Calculated properties

With PET-OMat-S (machine-learned potential), we obtain for tetragonal GeSc<sub>2</sub>Se<sub>2</sub>Te<sub>2</sub> (space group I-4m2, No. 119) (-2.4% isotropic strain within the (001) plane) a V/N of 25 Å³/atom. Calculations on anatase TiO<sub>2</sub> (space group I4<sub>1</sub>/amd, No. 141) (under an applied pressure of 10 GPa) with Buckingham (force field) yield a V/N of 11 Å³/atom. In experiments on TiO2 (I41/amd) at ambient pressure, the volume is 11.17 Å³/atom (diffraction). With AM05, we obtain for CsCl-type MgRh (space group Pm-3m, No. 221) a V/N of 15 Å³/atom. Measurements on it find a volume of 14.88 Å³/atom (diffraction). With DFT-PBE, we obtain for antifluorite Mg<sub>2</sub>Pb (under uniaxial strain of +1.5% in the [001] direction) a V/N of 28 Å³/atom. In experiments on unstrained Mg2Pb (Fm-3m), the volume is 26.62 Å³/atom (diffraction). With DFT-r2SCAN, we obtain for monoclinic Hf<sub>2</sub>Ta<sub>5</sub>N<sub>7</sub> (space group C2/m, No. 12) a V/N of 11 Å³/atom. With DFT-r2SCAN, we obtain for orthorhombic Ba<sub>2</sub>ScTaO<sub>6</sub> (space group Pmm2, No. 25) (under uniaxial strain of -1.5% in the [100] direction) a V/N of 14 Å³/atom. With DFT-PBEsol, we obtain for hexagonal Ca<sub>3</sub>Ag<sub>3</sub>PAs<sub>2</sub> (space group P-6, No. 174) a V/N of 20 Å³/atom. With PET-OMat-S (machine-learned potential), we obtain for rhombohedral ordered Zr<sub>1.5</sub>Ti<sub>1.5</sub>Hg (space group R32, No. 155) a V/N of 20 Å³/atom. Calculations on CuAu-I-type GaSb<sub>0.5</sub>As<sub>0.5</sub> (+1% isotropic strain within the (001) plane) with PET-OMat-S (machine-learned potential) yield a V/N of 27 Å³/atom. With PBE+U, we obtain for orthorhombic Na2FeGaF7 (space group Imma, No. 74) a V/N of 13 Å³/atom. With rVV10, we obtain for hexagonal CrNbS<sub>4</sub> (space group P-6m2, No. 187) (remark: doubtful) a V/N of 18 Å³/atom. Calculations on trigonal Zr<sub>2</sub>MoN<sub>3</sub> (space group P-3m1, No. 164) (+1% isotropic strain within the (0001) plane) with PET-OMAD-S (machine-learned potential) yield a V/N of 11 Å³/atom. Calculations on tetragonal LiGaS<sub>2</sub> (space group P-4m2, No. 115) with PET-OMat-S+D3(BJ) (machine-learned potential) yield a V/N of 19 Å³/atom. When LiGaS2 (Pna21) is measured, the volume is 20.01 Å³/atom (diffraction). Calculations on β-Si<sub>3</sub>N<sub>4</sub> (under an applied pressure of 15 GPa) with DFT-PBEsol yield a V/N of 10 Å³/atom. As measured, Si3N4 (P63/m) at ambient pressure has a volume of 10.39 Å³/atom (200 K, diffraction). With DFT-PBE, we obtain for rhombohedral ordered Ta<sub>1.5</sub>Nb<sub>1.5</sub>Si (space group R32, No. 155) a V/N of 17 Å³/atom. Calculations on cubic CsPbBr<sub>3</sub> with DFT-PBE yield a V/N of 43 Å³/atom. In the lab, it shows a volume of 40.45 Å³/atom (diffraction). Calculations on Se (space group P3121) with PBE+D3(BJ) yield a V/N of 24 Å³/atom. As measured, it has a volume of 26.10 Å³/atom (diffraction). Calculations on rhombohedral ZrVWC<sub>2</sub> (space group R3m, No. 160) (+2.4% isotropic strain within the (0001) plane) with DFT-PBEsol yield a V/N of 12 Å³/atom. Calculations on trigonal Zr<sub>2</sub>Nb<sub>4</sub>C<sub>3</sub>N<sub>3</sub> (space group P3m1, No. 156) with vdW-DF yield a V/N of 12 Å³/atom. With CHGNet 0.3.0 (machine-learned potential), we obtain for trigonal ordered ZnS<sub>0.75</sub>Se<sub>0.25</sub> (space group P3m1, No. 156) a V/N of 21 Å³/atom. Calculations on hexagonal Au<sub>2</sub>Ge (space group P6<sub>3</sub>/mmc, No. 194) with DFT-PBEsol yield a V/N of 18 Å³/atom. With DFT-PBE, we obtain for tetragonal Ho<sub>2</sub>NiGa<sub>12</sub> (space group P4/nbm, No. 125) a V/N of 18 Å³/atom. With DFT-PBE, we obtain for KLaRu2O6 (space group P4/mmm) (-2.4% uniaxial strain along [001]) a V/N of 12 Å³/atom. With MACE-MPA-0 (machine-learned potential), we obtain for tetragonal La<sub>2</sub>ScGaO<sub>6</sub> (space group P4/mmm, No. 123) a V/N of 13 Å³/atom.